| crystal | space group | case | method | remark | result | observed |
|---|---|---|---|---|---|---|
| Zr$_{3}$PbO | #63 | - | PBEsol | - | atomic volume 18.2 Å³/atom | - |
| Ru3Al2B2 | Cmmm | - | TM | - | DOS within ~0.2 eV of E$_{F}$ 0.393 states/eV per atom | - |
| Fe$_{3}$N | #187 | - | r2SCAN | - | DOS within ~0.2 eV of E$_{F}$ 0.787 states/eV per atom; average Fermi velocity 2.041 10⁵ m/s; spin polarization ratio near the Fermi energy -71.83 %; largest on-site spin moment 2.844 μB | Fe3N (P6322): ordered moment = 2 μB (powder, for Fe, SQUID magnetometry) |
| AuAgPd2In2 | P3m1 | +3% biaxial strain in the (0001) plane | r2SCAN | doubtful | elastic strain energy 22.84 meV atom⁻¹ | - |
| Cs2ZnCl3F2 | Amm2 | +0.5% uniaxial strain along [010] | r2SCAN | - | distance from Zn to its farthest first-shell neighbor 2.392 Å | - |
| V$_{5}$Se$_{2}$S$_{2}$ | #12 | +3.6% biaxial strain parallel to (001), zero out-of-plane strain | HSE06 | - | DOS within ~0.2 eV of E$_{F}$ 0.442 states/eV per atom; elastic strain energy 36.07 meV atom⁻¹; mean in-plane stress (negative in compression) 9.887 GPa | - |
| InGaMgO4 | R3m | - | PBEsol | - | shear modulus (VRH average) 61.10 GPa; Young's modulus E in the Hill approximation 162.5 GPa; elastic constant C$_{11}$ 242.2 GPa; elastic constant C$_{12}$ 133.6 GPa; elastic constant C$_{13}$ 111.2 GPa | - |
| V$_{2}$WFe | #225 | - | r2SCAN | doubtful | average Fermi velocity 2.880 10⁵ m/s | - |
| SrNi4O8 | R-3m | - | WC | - | magnetic moment 0.13 μB/atom | - |
| Fr8Pd4Bi3Sb | Imm2 | - | PBEsol | - | atomic volume 42.3 Å³/atom | - |
| KNaPuCl6 | Cm | +1% biaxial strain in the (001) plane | MACE-MPA-0 (machine-learned potential) | - | elastic strain energy 0.219 meV atom⁻¹; mean in-plane stress (negative in compression) 0.102 GPa | - |
| CaCrS2 | P4/nmm | - | PET-OMat-S (machine-learned potential) | without LO-TO splitting | ω$_{max}$(Γ) 373 cm-1 | - |
| TaPt2Ni | I4/mmm | +3% uniaxial strain along [001] | PBEsol | - | DOS within ~0.2 eV of E$_{F}$ 0.407 states/eV per atom; average Fermi velocity 5.093 10⁵ m/s; elastic strain energy 10.52 meV atom⁻¹; tension-positive uniaxial stress 8.116 GPa | - |
| BaOsF$_{6}$ | #166 | at 2.5 GPa | LDA | - | magnetic moment 0.25 μB/atom | - |
| Ni$_{3}$CuO | #221 | - | r2SCAN | without LO-TO splitting | ω$_{max}$(Γ) 611 cm-1 | - |
| KLaTi$_{2}$O$_{6}$ | #12 | - | SevenNet-l3i5+D3(BJ) (machine-learned potential) | without LO-TO splitting | ω$_{max}$(Γ) 819 cm-1 | - |
| Ni2Ag2In5Bi | P3m1 | - | HSE12s+SOC | - | theoretical band gap 0.00 eV | - |
| MgZn$_{3}$Hg$_{2}$Te$_{6}$ | #5 | biaxial ε$_{∥}$ = -0.8%, (001) plane | HSE06 | - | theoretical minimum direct band gap 1.516 eV; elastic strain energy 0.715 meV atom⁻¹; mean in-plane stress (negative in compression) -0.428 GPa | - |
| Sr$_{4}$Sb$_{2}$S | #139 | - | LDA | - | CBM effective mass 0.27 m₀ | - |
| Sc$_{2}$NbSbO$_{8}$ | #65 | at the lattice parameters of Sc$_{2}$BiSbO$_{8}$ | r2SCAN+rVV10 | - | CBM effective mass 0.83 m₀ | - |
| La$_{3}$Se$_{2}$S | #71 | - | MACE-MPA-0 (machine-learned potential) | - | lowest zone-centre optic mode frequency (negative when imaginary) 63.83 cm-1 | - |
| CaIrO3-type MgGeO$_{3}$ | - | +1% biaxial strain parallel to (001), zero out-of-plane strain | TASK | doubtful | directionally averaged hole effective mass (harmonic mean) 1.640 m₀ | - |
| In$_{2}$Sc$_{3}$BN$_{6}$ | #6 | - | PBEsol | doubtful | average high-frequency dielectric constant 8.888; n$_{∞}$ (orientational average) 2.981 | - |
| La$_{2}$N$_{3}$ | #164 | - | r2SCAN+SOC | - | DOS within ~0.2 eV of E$_{F}$ 1.301 states/eV per atom | - |